Simulation summary

compound & space group & experiment & theory & remark & theoretical E$_{gap}$ [eV] \\
\hline
Sc$_2$SiTe & I4$_1$/amd & - & HSE06 & - & 0.00 \\
Ga$_4$S$_3$ & Pnnm & - & HSE06 & - & 1.45 \\
orthorhombic Tb$_3$CoO$_6$ & Cmc2$_1$, #36 & - & r2SCAN & 4f levels left out & 0.93 \\
Cd2Si(P2O7)2 & C2/c & - & HSE06 & - & 6.19 \\
TiZr$_2$O$_6$ & Pbcn & - & DD-RSH-CAM with spin-orbit coupling & - & 6.09 \\
LuRbO$_2$ & R$\bar{3}$m & - & HSE06 & - & 5.02 \\
ordered In$_{0.5}$Ga$_{0.5}$Te$_{0.5}$Se$_{0.5}$ & P$\bar{6}$m2 & - & DD-RSH-CAM with spin-orbit coupling & - & 1.16 \\
AlNa$_3$Se$_3$ & P2$_1$/c & - & DD-r2SCANH with spin-orbit coupling & - & 4.57 \\
Sc3BO6 & Pnma & - & HSE06+D3 & - & 6.18 \\
SnBeCu$_2$Te$_4$ & I$\bar{4}$2m & - & HSE06 & - & 0.29 \\
lanthanum fluoroselenide & P6$_3$/mmc & band gap = 2.81 eV (powder, diffuse reflectance) & HSE06 & - & 2.62 \\
MgBe2Se3 & Cmc21 & - & HSE06 & - & 4.38 \\